Relaxed structures from a DFT study of interstitial Mg in Sb2S3 (Pnma)

They can include metastable forms and reference structures, such as a clean host or a free molecule. Learned potentials proposed many of the starting structures, and made any amorphous part.

A periodic cell (MgS36Sb24, charge +2), relaxed in r2SCAN+rVV10:
61
Lattice="0 0 -11.2231 0 -11.4668 0 -11.522 0 0" pbc="T T T"
Sb -7.696 -10.243 -11.193
Sb -9.576 -6.903 -10.507
Sb -5.775 -6.902 -10.514
Sb -1.912 -6.775 -10.492
S -1.948 -1.536 -10.171
S -9.612 -1.491 -10.132
S -5.792 -1.493 -10.133
S -9.608 -9.166 -9.504
S -5.76 -9.167 -9.511
S -1.923 -9.052 -9.492
Sb -11.477 -2.64 -8.857
Sb -7.696 -2.596 -8.856
Sb -3.92 -2.64 -8.855
S -11.515 -6.188 -8.744
S -7.678 -6.232 -8.747
S -3.846 -6.189 -8.746
Mg -1.928 -11.21 -8.554
S -3.841 -0.582 -7.354
S -0.018 -0.582 -7.356
Sb -7.671 -8.253 -7.251
S -7.686 -0.553 -7.325
Sb -11.492 -8.184 -7.191
Sb -3.841 -8.176 -7.188
S -9.628 -3.426 -6.592
S -5.733 -3.427 -6.59
S -1.916 -3.485 -6.532
S -9.56 -7.13 -5.934
S -5.773 -7.13 -5.934
S -1.901 -7.109 -5.92
Sb -9.511 -1.198 -5.523
Sb -5.852 -1.194 -5.531
Sb -1.92 -1.289 -5.398
Sb -11.496 -4.598 -4.86
Sb -3.841 -4.6 -4.858
Sb -7.668 -4.614 -4.801
S -7.707 -10.037 -4.596
S -3.871 -9.996 -4.619
S -0.02 -9.99 -4.626
S -7.682 -2.257 -3.895
S -11.517 -2.328 -3.819
S -3.842 -2.332 -3.817
Sb -9.622 -8.908 -3.359
Sb -5.784 -8.908 -3.362
Sb -1.942 -8.895 -3.366
S -9.555 -5.187 -3.077
S -5.787 -5.188 -3.077
S -1.909 -5.245 -3.104
S -1.927 -10.953 -1.869
S -9.609 -10.943 -1.818
S -5.773 -10.939 -1.814
Sb -1.901 -3.222 -1.658
Sb -9.573 -3.199 -1.475
Sb -5.749 -3.198 -1.477
S -3.836 -7.989 -1.059
S -0.016 -7.986 -1.059
S -7.687 -8.012 -1.019
S -11.507 -4.305 -0.303
S -3.808 -4.295 -0.298
Sb -11.493 -10.28 -0.193
Sb -3.897 -10.28 -0.184
S -7.658 -4.329 -0.249

A periodic cell (MgS36Sb24), relaxed in r2SCAN+rVV10 with forces of up to 0.40 eV/Å left:
61
Lattice="0 0 -11.2231 0 -11.4668 0 -11.522 0 0" pbc="T T T"
Sb -7.697 -10.232 -11.185
Sb -0.043 -10.169 -11.204
Sb -1.913 -6.759 -10.608
Sb -9.589 -6.772 -10.483
Sb -5.731 -6.815 -10.435
S -9.664 -1.4 -10.208
S -5.829 -1.441 -10.178
S -2.007 -1.391 -10.233
S -9.596 -9.066 -9.537
S -5.785 -9.111 -9.55
S -1.849 -8.945 -9.433
Sb -0.076 -2.645 -9.19
S -11.505 -5.913 -8.964
Sb -3.898 -2.553 -8.97
Sb -7.748 -2.584 -8.948
S -7.676 -6.192 -8.708
S -3.881 -6.179 -8.735
Mg -0.585 -7.686 -7.551
S -0.116 -0.695 -7.391
S -7.743 -0.567 -7.426
S -3.888 -0.546 -7.411
Sb -7.673 -8.2 -7.112
Sb -3.936 -8.2 -7.101
Sb -10.628 -9.691 -6.662
S -9.639 -3.555 -6.662
S -5.816 -3.463 -6.662
S -1.983 -3.5 -6.606
S -9.638 -7.27 -5.966
S -5.783 -7.073 -5.85
S -2.15 -7.113 -5.817
Sb -9.64 -1.267 -5.702
Sb -5.826 -1.195 -5.694
Sb -2.036 -1.224 -5.642
Sb -7.72 -4.593 -4.885
Sb -3.875 -4.58 -4.886
Sb -0.05 -4.584 -4.881
S -3.886 -10.038 -4.591
S -7.686 -9.996 -4.515
S -0.015 -10.166 -4.368
S -7.712 -2.309 -3.921
S -3.922 -2.285 -3.896
S -0.053 -2.329 -3.889
Sb -2.031 -8.868 -3.351
Sb -5.772 -8.906 -3.268
Sb -9.515 -8.876 -3.132
S -9.634 -5.177 -3.106
S -5.817 -5.209 -3.089
S -1.972 -5.158 -3.104
S -1.945 -10.87 -1.775
S -9.628 -10.914 -1.705
S -5.729 -10.936 -1.742
Sb -9.587 -3.094 -1.691
Sb -2.001 -3.058 -1.707
Sb -5.804 -3.176 -1.626
S -7.689 -8.043 -1.123
S -3.851 -7.977 -1.046
S -0.021 -7.926 -1.035
S -3.861 -4.218 -0.354
S -0.039 -4.123 -0.428
S -7.727 -4.242 -0.344
Sb -3.885 -10.234 -0.048

A periodic cell (MgS36Sb24, charge +1, atomic moments summing to 0.5 μB), relaxed in r2SCAN+rVV10:
61
Lattice="0 0 -11.2231 0 -11.4668 0 -11.522 0 0" pbc="T T T"
Sb -7.693 -10.255 -11.217
Sb -9.578 -6.897 -10.519
Sb -5.755 -6.897 -10.523
Sb -1.911 -6.566 -10.496
S -1.95 -1.552 -10.191
S -9.622 -1.516 -10.134
S -5.792 -1.511 -10.147
S -9.606 -9.155 -9.512
S -5.76 -9.152 -9.51
S -1.916 -9.059 -9.388
Sb -11.499 -2.698 -8.866
Sb -3.909 -2.687 -8.896
Sb -7.698 -2.612 -8.86
S -7.678 -6.235 -8.75
S -11.51 -6.157 -8.741
S -3.841 -6.169 -8.74
Mg -1.932 -11.239 -8.558
S -7.686 -0.555 -7.353
S -3.843 -0.63 -7.367
S -0.026 -0.632 -7.365
Sb -11.512 -8.202 -7.245
Sb -7.664 -8.235 -7.21
Sb -3.812 -8.214 -7.248
S -9.632 -3.444 -6.617
S -5.732 -3.444 -6.614
S -1.918 -3.507 -6.526
S -9.567 -7.131 -5.933
S -5.754 -7.14 -5.937
S -1.904 -7.143 -5.941
Sb -9.509 -1.207 -5.551
Sb -5.85 -1.208 -5.559
Sb -1.92 -1.302 -5.41
Sb -11.498 -4.604 -4.844
Sb -7.674 -4.634 -4.796
Sb -3.853 -4.603 -4.836
S -7.705 -10.047 -4.588
S -3.872 -10.013 -4.619
S -0.024 -10.012 -4.618
S -7.689 -2.26 -3.924
S -11.506 -2.327 -3.832
S -3.855 -2.329 -3.825
Sb -5.774 -8.911 -3.358
Sb -1.948 -8.906 -3.376
Sb -9.638 -8.913 -3.348
S -1.914 -5.25 -3.098
S -9.547 -5.169 -3.066
S -5.797 -5.166 -3.059
S -9.62 -10.937 -1.794
S -5.754 -10.929 -1.79
S -1.931 -10.926 -1.836
Sb -1.901 -3.237 -1.619
Sb -9.534 -3.158 -1.458
Sb -5.798 -3.149 -1.463
S -3.828 -7.955 -1.065
S -0.012 -7.967 -1.078
S -7.681 -8.013 -1.024
S -11.514 -4.312 -0.302
S -3.787 -4.306 -0.282
S -7.663 -4.331 -0.241
Sb -11.517 -10.223 -0.139
Sb -3.871 -10.222 -0.138

A periodic cell (MgS36Sb24, charge +2), relaxed in r2SCAN+rVV10 with forces of up to 0.15 eV/Å left:
61
Lattice="0 0 -11.2231 0 -11.4668 0 -11.522 0 0" pbc="T T T"
Sb -9.47 -6.938 -10.565
Sb -5.625 -6.992 -10.433
Sb -1.793 -6.936 -10.44
S -9.66 -1.429 -10.098
S -5.729 -1.424 -10.08
S -2.104 -1.379 -10.061
S -9.535 -9.264 -9.609
S -5.708 -9.265 -9.432
S -1.77 -9.216 -9.43
Mg -3.684 -10.82 -9.192
Sb -3.91 -2.722 -8.879
S -11.431 -6.274 -8.777
S -7.604 -6.309 -8.79
Sb -7.735 -2.507 -8.81
Sb -0.066 -2.484 -8.783
S -3.758 -6.241 -8.708
S -7.726 -0.498 -7.303
S -0.076 -0.477 -7.297
Sb -11.409 -8.277 -7.2
Sb -7.636 -8.296 -7.191
S -3.906 -0.71 -7.231
Sb -3.749 -8.199 -7.113
S -9.665 -3.403 -6.619
S -5.832 -3.443 -6.516
S -1.937 -3.441 -6.52
S -9.51 -7.102 -5.967
S -5.724 -7.126 -5.952
S -1.782 -7.122 -5.938
Sb -9.679 -1.147 -5.601
Sb -5.927 -1.203 -5.461
Sb -1.934 -1.212 -5.445
Sb -7.757 -4.564 -4.776
Sb -0.049 -4.559 -4.803
Sb -3.906 -4.545 -4.822
S -3.815 -9.888 -4.688
S -11.433 -9.971 -4.635
S -7.693 -9.975 -4.642
S -7.76 -2.282 -3.805
S -3.889 -2.303 -3.791
S -0.032 -2.288 -3.805
Sb -5.76 -8.789 -3.475
Sb -1.839 -8.813 -3.444
Sb -9.559 -8.87 -3.331
S -5.812 -5.206 -3.066
S -1.948 -5.21 -3.068
S -9.642 -5.195 -3.023
S -5.757 -10.98 -2.072
S -1.837 -10.999 -2.08
S -9.543 -10.943 -1.83
Sb -9.631 -3.202 -1.457
Sb -5.793 -3.211 -1.515
Sb -1.94 -3.214 -1.548
S -3.781 -8.043 -1.232
S -11.498 -8.051 -1.048
S -7.577 -8.053 -1.031
Sb -3.79 -10.394 -0.715
S -3.86 -4.315 -0.263
S -7.688 -4.297 -0.224
S -0.046 -4.287 -0.223
Sb -11.408 -10.297 -0.05
Sb -7.654 -10.324 -0.087

A periodic cell (MgS36Sb24, charge +1, atomic moments summing to 0.5 μB), relaxed in r2SCAN+rVV10 with forces of up to 0.10 eV/Å left:
61
Lattice="0 0 -11.2231 0 -11.4668 0 -11.522 0 0" pbc="T T T"
Sb -1.956 -6.974 -10.782
Sb -9.529 -6.9 -10.655
Sb -5.91 -6.898 -10.68
S -5.918 -1.318 -10.233
S -1.914 -1.279 -10.243
S -9.618 -1.359 -10.124
S -5.773 -9.157 -9.607
S -1.948 -9.16 -9.634
S -9.666 -9.111 -9.544
Sb -3.675 -2.66 -9.135
Sb -7.685 -2.541 -8.987
Sb -0.09 -2.513 -9.042
S -7.69 -6.267 -8.841
S -3.892 -6.308 -8.843
S -0.037 -6.235 -8.828
Mg -2.004 -5.216 -7.797
S -3.762 -0.611 -7.377
S -0.033 -0.542 -7.366
Sb -11.478 -8.272 -7.324
Sb -7.673 -8.303 -7.305
Sb -3.864 -8.301 -7.263
S -7.668 -0.571 -7.33
S -9.627 -3.522 -6.515
S -5.694 -3.523 -6.528
S -1.831 -3.462 -6.2
S -1.942 -7.072 -6.067
S -9.576 -7.184 -6.039
S -5.771 -7.18 -6.019
Sb -1.92 -1.036 -5.692
Sb -9.549 -1.232 -5.617
Sb -5.716 -1.226 -5.646
Sb -7.619 -4.542 -4.846
S -7.722 -10.035 -4.677
S -0.057 -9.962 -4.67
S -3.877 -9.974 -4.639
Sb -11.409 -4.59 -4.623
Sb -3.851 -4.567 -4.596
S -7.66 -2.273 -3.873
S -3.852 -2.279 -3.704
S -11.44 -2.329 -3.645
Sb -9.632 -8.924 -3.443
Sb -5.823 -8.893 -3.446
Sb -1.954 -8.914 -3.31
S -9.489 -5.205 -2.946
S -5.781 -5.176 -2.948
S -1.899 -5.223 -2.9
S -9.606 -10.93 -1.868
S -5.808 -10.903 -1.857
S -1.927 -10.94 -1.854
Sb -9.549 -3.108 -1.56
Sb -1.865 -3.076 -1.62
Sb -5.787 -3.071 -1.499
S -7.719 -7.99 -1.062
S -3.859 -8.038 -1.14
S -0.009 -8.022 -1.135
S -7.636 -4.258 -0.188
S -11.476 -4.15 -0.245
S -3.818 -4.142 -0.233
Sb -7.633 -10.382 -0.087
Sb -11.495 -10.29 -0.109
Sb -3.84 -10.29 -0.071

A periodic cell (MgS36Sb24), relaxed in r2SCAN+rVV10 with forces of up to 0.21 eV/Å left:
61
Lattice="0 0 -11.2231 0 -11.4668 0 -11.522 0 0" pbc="T T T"
Sb -7.796 -10.297 -11.197
Sb -1.956 -6.893 -10.469
Sb -9.601 -6.905 -10.445
Sb -5.79 -6.95 -10.44
S -9.627 -1.435 -10.155
S -1.916 -1.484 -10.114
S -5.77 -1.334 -9.958
S -1.932 -9.179 -9.481
S -9.676 -9.211 -9.448
S -5.799 -9.194 -9.443
Sb -7.789 -2.616 -8.89
Sb -11.518 -2.561 -8.839
S -7.718 -6.33 -8.662
S -3.881 -6.303 -8.684
S -0.034 -6.248 -8.662
Sb -3.761 -2.595 -8.732
Sb -7.793 -8.442 -7.29
Sb -3.775 -8.402 -7.279
S -7.695 -0.612 -7.339
S -3.83 -0.557 -7.302
S -11.489 -0.549 -7.316
Sb -0.023 -8.277 -7.2
S -1.902 -3.432 -6.664
S -9.617 -3.493 -6.608
S -5.755 -3.525 -6.623
S -5.783 -7.373 -6.004
S -9.6 -7.257 -5.918
S -1.959 -7.225 -5.922
Sb -9.576 -1.258 -5.562
Sb -5.779 -1.289 -5.556
Sb -1.889 -1.208 -5.573
Sb -7.681 -4.658 -4.924
Sb -3.804 -4.651 -4.861
Sb -11.502 -4.626 -4.784
S -7.753 -10.099 -4.601
S -3.893 -10.068 -4.574
S -0.061 -10.025 -4.523
S -3.836 -2.373 -3.901
S -0.005 -2.343 -3.874
S -7.617 -2.446 -3.831
Sb -5.824 -8.755 -3.691
Sb -9.644 -8.941 -3.303
Sb -1.97 -8.886 -3.29
S -5.741 -5.538 -3.346
S -9.603 -5.262 -3.095
S -1.923 -5.235 -3.065
S -9.633 -10.976 -1.773
S -1.973 -10.932 -1.797
S -5.853 -10.826 -1.725
Mg -6.026 -4.147 -1.49
Sb -9.631 -3.259 -1.482
Sb -1.941 -3.234 -1.431
S -0.039 -8.04 -1.051
Sb -4.956 -1.698 -1.101
S -3.862 -7.937 -0.988
S -7.731 -8.027 -0.942
S -0.001 -4.359 -0.242
S -3.816 -4.293 -0.197
Sb -0.061 -10.303 -0.075
S -7.95 -4.402 -0.098
Sb -3.858 -10.242 -0.049

A periodic cell (MgS36Sb24), relaxed in r2SCAN+rVV10 with forces of up to 0.15 eV/Å left:
61
Lattice="0 0 -11.2231 0 -11.4668 0 -11.522 0 0" pbc="T T T"
Sb -7.805 -10.272 -11.193
Sb -0.071 -10.249 -11.159
Sb -9.597 -6.897 -10.496
Sb -5.821 -7.03 -10.313
Sb -1.904 -6.981 -10.295
S -9.582 -1.384 -10.188
S -1.889 -1.475 -10.077
S -5.88 -1.487 -10.034
S -9.687 -9.219 -9.519
S -1.964 -9.22 -9.382
S -5.816 -9.231 -9.324
Sb -7.818 -2.807 -9.125
Sb -11.474 -2.486 -8.82
S -7.743 -6.322 -8.691
S -0.05 -6.25 -8.686
S -3.873 -6.244 -8.613
Sb -3.695 -2.565 -8.576
S -7.675 -0.64 -7.361
S -11.432 -0.481 -7.347
S -3.83 -0.461 -7.326
Sb -3.85 -8.318 -7.18
Sb -7.715 -8.401 -7.147
Sb -0.049 -8.3 -7.112
S -1.867 -3.336 -6.71
S -5.711 -3.439 -6.582
S -9.596 -3.492 -6.503
S -5.824 -7.248 -5.935
S -1.931 -7.194 -5.875
S -9.633 -7.139 -5.903
Sb -9.446 -1.111 -5.583
Sb -5.789 -1.139 -5.603
Sb -1.819 -1.131 -5.546
Sb -11.305 -4.544 -4.857
Sb -7.638 -4.544 -4.867
Sb -3.896 -4.51 -4.863
S -7.822 -10.046 -4.602
S -3.941 -9.968 -4.557
S -0.034 -10.039 -4.571
S -7.625 -2.269 -3.897
S -3.762 -2.248 -3.885
S -0.02 -2.304 -3.845
Sb -9.669 -8.935 -3.343
Sb -5.783 -8.819 -3.278
Sb -2.023 -8.931 -3.23
S -5.694 -5.135 -3.16
S -9.516 -5.169 -3.081
S -1.933 -5.198 -2.993
S -1.914 -11.128 -1.951
S -5.964 -10.997 -1.923
Mg -3.92 -5.908 -1.756
S -9.661 -10.924 -1.724
Sb -1.733 -3.132 -1.536
Sb -9.493 -3.15 -1.449
S -3.95 -8.206 -1.266
Sb -5.234 -2.327 -1.145
S -0.109 -8.034 -0.99
S -7.711 -7.993 -0.941
Sb -3.921 -11.197 -0.416
S -11.42 -4.277 -0.279
S -7.788 -4.31 -0.133
S -3.686 -4.108 -0.15

A periodic cell (MgS36Sb24), relaxed in r2SCAN+rVV10 with forces of up to 0.14 eV/Å left:
61
Lattice="0 0 -11.2231 0 -11.4668 0 -11.522 0 0" pbc="T T T"
Sb -1.964 -6.951 -10.75
Sb -9.522 -6.91 -10.681
Sb -5.935 -6.91 -10.695
S -6.141 -1.203 -10.463
S -1.906 -1.279 -10.273
S -9.639 -1.34 -10.122
S -5.783 -9.172 -9.607
S -1.952 -9.157 -9.638
S -9.691 -9.097 -9.53
Sb -3.567 -2.8 -9.183
Sb -7.685 -2.501 -9.075
Sb -0.16 -2.546 -9.066
S -3.89 -6.319 -8.85
S -7.695 -6.272 -8.846
S -0.057 -6.214 -8.835
Mg -2.015 -5.06 -7.881
S -0.055 -0.563 -7.353
Sb -7.682 -8.304 -7.315
Sb -3.853 -8.287 -7.262
Sb -11.498 -8.235 -7.321
S -3.707 -0.673 -7.334
S -7.622 -0.575 -7.324
S -5.664 -3.57 -6.48
S -9.614 -3.544 -6.504
S -1.955 -7.01 -6.091
S -1.807 -3.479 -6.089
S -9.574 -7.171 -6.042
S -5.774 -7.176 -6.032
Sb -5.661 -1.254 -5.653
Sb -1.894 -1.032 -5.652
Sb -9.516 -1.256 -5.632
Sb -7.599 -4.559 -4.809
S -7.718 -10.017 -4.672
S -0.066 -9.925 -4.676
S -3.896 -9.94 -4.627
Sb -11.395 -4.622 -4.594
Sb -3.849 -4.582 -4.588
S -7.657 -2.278 -3.865
S -3.848 -2.303 -3.654
S -11.389 -2.362 -3.59
Sb -9.628 -8.929 -3.417
Sb -5.841 -8.848 -3.431
Sb -1.963 -8.895 -3.309
S -9.464 -5.212 -2.903
S -5.781 -5.2 -2.931
S -1.873 -5.247 -2.873
S -9.628 -10.961 -1.892
S -5.808 -10.876 -1.873
S -1.931 -10.923 -1.857
Sb -1.854 -3.082 -1.637
Sb -9.536 -3.099 -1.541
Sb -5.813 -3.06 -1.49
S -7.726 -7.95 -1.078
S -3.863 -8.031 -1.137
S -0.012 -8.023 -1.137
S -3.807 -4.164 -0.252
S -7.618 -4.281 -0.158
S -11.468 -4.151 -0.231
Sb -7.632 -10.458 -0.079
Sb -11.499 -10.289 -0.107
Sb -3.861 -10.282 -0.068

A periodic cell (MgS36Sb24, charge +2), relaxed in r2SCAN+rVV10 with forces of up to 0.14 eV/Å left:
61
Lattice="0 0 -11.2231 0 -11.4668 0 -11.522 0 0" pbc="T T T"
Sb -9.646 -6.928 -10.566
Sb -5.802 -6.966 -10.449
Sb -1.965 -6.957 -10.437
S -9.654 -1.412 -10.091
S -5.691 -1.378 -10.057
S -2.086 -1.376 -10.063
S -9.658 -9.258 -9.616
S -5.857 -9.231 -9.427
S -1.93 -9.234 -9.43
Mg -3.904 -10.832 -9.202
Sb -3.88 -2.716 -8.883
S -7.737 -6.284 -8.792
S -0.039 -6.28 -8.787
Sb -7.717 -2.478 -8.788
Sb -0.055 -2.476 -8.791
S -3.886 -6.222 -8.712
S -7.701 -0.474 -7.293
S -0.051 -0.475 -7.29
Sb -7.742 -8.272 -7.194
Sb 0.001 -8.271 -7.19
S -3.874 -0.708 -7.218
Sb -3.867 -8.176 -7.127
S -9.628 -3.392 -6.616
S -5.82 -3.431 -6.51
S -1.917 -3.43 -6.509
S -9.63 -7.087 -5.965
S -5.838 -7.105 -5.948
S -1.892 -7.106 -5.942
Sb -9.629 -1.137 -5.591
Sb -5.861 -1.194 -5.448
Sb -1.873 -1.195 -5.446
Sb -7.713 -4.552 -4.785
Sb -0.004 -4.552 -4.785
Sb -3.852 -4.531 -4.816
S -3.918 -9.88 -4.689
S -7.806 -9.961 -4.64
S -0.022 -9.958 -4.639
S -7.736 -2.278 -3.798
S -3.872 -2.29 -3.787
S -0.004 -2.276 -3.798
Sb -5.864 -8.793 -3.463
Sb -1.954 -8.796 -3.456
Sb -9.666 -8.853 -3.339
S -5.788 -5.197 -3.063
S -1.931 -5.189 -3.058
S -9.625 -5.183 -3.015
S -5.859 -10.981 -2.079
S -1.938 -10.984 -2.081
S -9.658 -10.928 -1.83
Sb -5.78 -3.199 -1.536
Sb -1.926 -3.19 -1.525
Sb -9.612 -3.189 -1.449
S -3.901 -8.034 -1.235
S -7.692 -8.044 -1.032
S -0.096 -8.044 -1.038
Sb -3.897 -10.388 -0.722
S -3.847 -4.292 -0.255
S -7.665 -4.275 -0.217
S -0.031 -4.272 -0.216
Sb -7.787 -10.31 -0.077
Sb -0.015 -10.297 -0.062

A periodic cell (MgS36Sb24, charge +2), relaxed in r2SCAN+rVV10 with forces of up to 0.13 eV/Å left:
61
Lattice="0 0 -11.2231 0 -11.4668 0 -11.522 0 0" pbc="T T T"
Sb -3.968 -10.252 -11.13
Sb -5.79 -6.871 -10.391
Sb -2.03 -6.892 -10.403
S -9.589 -1.418 -10.203
S -5.764 -1.424 -10.244
S -1.879 -1.442 -10.246
Sb -9.646 -6.806 -9.754
S -5.868 -9.139 -9.442
S -1.943 -9.144 -9.422
S -9.662 -9.157 -9.237
Sb -7.652 -2.519 -8.954
Sb -3.819 -2.518 -9.008
Sb -11.513 -2.515 -8.909
S -3.9 -6.255 -8.643
S -7.685 -6.209 -8.399
S -0.074 -6.196 -8.385
S -11.503 -0.515 -7.398
S -7.635 -0.523 -7.398
S -3.814 -0.528 -7.447
Sb -3.882 -8.328 -7.128
Sb -7.681 -8.402 -6.999
Sb -0.066 -8.384 -7.027
S -9.56 -3.423 -6.675
S -5.688 -3.446 -6.655
S -1.898 -3.439 -6.663
S -9.62 -7.303 -5.782
S -5.75 -7.211 -5.831
S -2.004 -7.228 -5.836
Sb -5.704 -1.16 -5.691
Sb -1.884 -1.169 -5.663
Sb -9.55 -1.183 -5.638
Sb -11.511 -4.523 -5.023
Sb -7.527 -4.522 -5.003
Sb -3.779 -4.583 -4.86
S -7.709 -10.065 -4.522
S -3.935 -10.088 -4.51
S -0.136 -10.075 -4.534
S -11.518 -2.288 -3.958
S -7.618 -2.279 -3.955
S -3.776 -2.329 -3.834
Sb -9.686 -8.998 -3.352
Sb -5.806 -8.895 -3.276
Sb -2.028 -8.919 -3.28
S -1.849 -5.257 -3.17
S -5.727 -5.222 -3.16
S -9.539 -5.012 -3.235
S -9.679 -10.956 -1.765
S -5.837 -10.886 -1.684
S -2.017 -10.92 -1.694
Sb -5.716 -3.205 -1.659
Sb -1.875 -3.245 -1.696
Sb -9.533 -3.005 -1.562
Mg -9.813 -6.363 -1.279
S -0.159 -7.99 -1.053
S -7.748 -7.925 -1.046
S -3.902 -7.923 -0.856
S -11.336 -4.359 -0.407
S -7.707 -4.294 -0.38
S -3.794 -4.293 -0.374
Sb -0.125 -10.262 -0.037
Sb -7.806 -10.193 -0.036

A periodic cell (MgS36Sb24, charge +1, atomic moments summing to 0.5 μB), relaxed in r2SCAN+rVV10 with forces of up to 0.10 eV/Å left:
61
Lattice="0 0 -11.2231 0 -11.4668 0 -11.522 0 0" pbc="T T T"
Sb -7.634 -10.627 -11.191
Sb -11.497 -10.297 -11.165
Sb -3.782 -10.297 -11.159
Sb -1.899 -6.939 -10.472
Sb -9.605 -6.97 -10.308
Sb -5.724 -6.98 -10.311
S -5.831 -1.413 -10.169
S -1.946 -1.388 -10.203
S -9.624 -1.417 -10.143
S -1.907 -9.186 -9.45
S -5.764 -9.253 -9.399
S -9.58 -9.227 -9.38
Sb -3.792 -2.603 -8.998
Sb -0.07 -2.56 -8.984
Sb -7.713 -2.489 -8.833
S -11.497 -6.26 -8.669
S -3.84 -6.276 -8.675
S -7.662 -6.257 -8.615
S -3.805 -0.571 -7.386
S -0.056 -0.551 -7.386
S -7.696 -0.479 -7.346
Sb -11.473 -8.287 -7.096
Sb -7.641 -8.293 -7.096
Sb -3.816 -8.296 -7.094
S -9.63 -3.406 -6.609
S -5.753 -3.404 -6.619
S -1.905 -3.472 -6.516
S -1.89 -7.144 -5.874
S -9.568 -7.182 -5.846
S -5.715 -7.184 -5.847
Sb -1.941 -1.09 -5.66
Sb -9.621 -1.123 -5.615
Sb -5.739 -1.132 -5.608
Sb -7.683 -4.431 -5.023
Sb -3.765 -4.514 -4.896
Sb -0.1 -4.521 -4.893
S -7.689 -10.052 -4.522
S -3.828 -10.06 -4.529
S -0.031 -10.063 -4.538
S -7.692 -2.221 -3.921
S -11.491 -2.298 -3.793
S -3.868 -2.275 -3.849
Sb -1.923 -8.962 -3.257
Sb -9.597 -9.002 -3.212
Sb -5.781 -8.985 -3.207
S -1.934 -5.174 -3.091
S -9.568 -5.115 -3.075
S -5.763 -5.088 -3.077
Mg -7.657 -5.952 -1.865
S -9.599 -11.048 -1.721
S -5.74 -11.033 -1.724
S -1.897 -10.96 -1.712
Sb -1.91 -3.116 -1.6
Sb -9.64 -3.03 -1.617
Sb -5.71 -3.031 -1.521
S -7.674 -8.157 -1.104
S -3.831 -8.044 -0.95
S -11.498 -8.037 -0.947
S -11.509 -4.199 -0.325
S -3.824 -4.209 -0.283
S -7.642 -4.172 -0.242

A periodic cell (MgS36Sb24), relaxed in r2SCAN+rVV10 with forces of up to 0.37 eV/Å left:
61
Lattice="0 0 -11.2231 0 -11.4668 0 -11.522 0 0" pbc="T T T"
Sb -9.566 -6.886 -10.535
Sb -5.737 -6.892 -10.528
Sb -1.886 -6.876 -10.53
S -5.714 -1.446 -10.212
S -1.944 -1.469 -10.117
S -9.6 -1.327 -9.978
S -1.906 -9.156 -9.557
S -5.695 -9.187 -9.527
S -9.569 -9.141 -9.533
Sb -7.561 -2.637 -8.949
Sb -3.826 -2.579 -8.903
S -11.487 -6.274 -8.759
S -7.634 -6.295 -8.746
S -3.785 -6.242 -8.73
Sb -0.093 -2.606 -8.739
S -7.625 -0.622 -7.411
S -3.846 -0.55 -7.364
Sb -7.571 -8.394 -7.349
Sb 0.001 -8.367 -7.336
Sb -3.776 -8.279 -7.267
S -11.486 -0.57 -7.326
S -9.546 -3.543 -6.68
S -5.718 -3.505 -6.652
S -1.894 -3.442 -6.714
S -9.551 -7.356 -6.056
S -5.715 -7.244 -5.99
S -1.843 -7.224 -5.981
Sb -5.686 -1.236 -5.681
Sb -9.523 -1.312 -5.598
Sb -1.874 -1.232 -5.593
Sb -7.606 -4.718 -4.983
Sb -11.465 -4.697 -4.915
Sb -3.806 -4.637 -4.815
S -7.665 -10.089 -4.656
S -0.006 -10.076 -4.629
S -3.838 -10.039 -4.6
S -11.462 -2.407 -3.967
S -7.726 -2.516 -3.855
S -3.785 -2.344 -3.927
Sb -9.587 -8.83 -3.622
Sb -5.762 -8.946 -3.371
Sb -1.916 -8.913 -3.367
S -9.575 -5.55 -3.367
S -5.696 -5.252 -3.122
S -1.849 -5.248 -3.115
Mg -8.982 -3.792 -1.94
S -5.744 -10.96 -1.827
S -1.885 -10.934 -1.844
S -9.524 -10.807 -1.808
Sb -5.624 -3.216 -1.485
Sb -1.861 -3.238 -1.525
S -3.812 -8.025 -1.097
S -11.495 -7.931 -1.081
S -7.623 -7.989 -1.03
Sb -10.481 -1.797 -1.04
S -3.76 -4.371 -0.279
S -11.471 -4.219 -0.314
S -7.402 -4.328 -0.208
Sb -7.613 -10.26 -0.057
Sb -3.808 -10.284 -0.108
Sb -11.514 -10.218 -0.123

A periodic cell (MgS36Sb24), relaxed in r2SCAN+rVV10 with forces of up to 0.16 eV/Å left:
61
Lattice="0 0 -11.2231 0 -11.4668 0 -11.522 0 0" pbc="T T T"
Sb -9.627 -6.904 -10.498
Sb -5.756 -6.908 -10.47
Sb -1.934 -6.959 -10.439
S -5.795 -1.416 -10.174
S -9.615 -1.471 -10.138
S -1.945 -1.331 -9.985
S -9.612 -9.186 -9.513
S -5.829 -9.215 -9.477
S -1.956 -9.205 -9.464
Sb -3.961 -2.601 -8.91
Sb -7.695 -2.54 -8.873
S -3.871 -6.331 -8.687
S -0.039 -6.303 -8.705
S -7.718 -6.246 -8.694
Sb -11.459 -2.578 -8.745
S -3.866 -0.595 -7.355
Sb -11.461 -8.398 -7.282
Sb -3.944 -8.436 -7.297
S -11.519 -0.542 -7.321
S -7.665 -0.538 -7.339
Sb -7.702 -8.272 -7.224
S -9.594 -3.419 -6.678
S -5.796 -3.477 -6.62
S -1.923 -3.504 -6.645
S -1.937 -7.366 -6.017
S -9.634 -7.212 -5.947
S -5.759 -7.239 -5.944
Sb -1.953 -1.271 -5.575
Sb -9.573 -1.191 -5.595
Sb -5.738 -1.236 -5.574
Sb -11.517 -4.641 -4.873
Sb -3.873 -4.633 -4.946
Sb -7.683 -4.605 -4.803
S -3.914 -10.081 -4.619
S -0.049 -10.056 -4.598
S -7.743 -10.019 -4.551
S -3.802 -2.41 -3.87
S -0.013 -2.365 -3.912
S -7.697 -2.329 -3.88
Sb -1.978 -8.763 -3.672
S -1.925 -5.528 -3.362
Sb -9.653 -8.883 -3.313
Sb -5.808 -8.936 -3.325
S -9.621 -5.226 -3.079
S -5.764 -5.24 -3.114
S -5.794 -10.969 -1.799
S -9.65 -10.932 -1.823
S -2.014 -10.838 -1.769
Sb -9.617 -3.217 -1.467
Sb -5.789 -3.237 -1.498
Mg -2.161 -4.247 -1.424
S -7.723 -8.038 -1.067
Sb -1.133 -1.741 -1.126
S -3.89 -8.023 -0.976
S -0.022 -7.953 -1.024
S -7.682 -4.34 -0.27
S -11.48 -4.274 -0.196
Sb -7.741 -10.299 -0.077
Sb -0.021 -10.264 -0.097
S -4.135 -4.393 -0.088
Sb -3.958 -10.293 -0.009
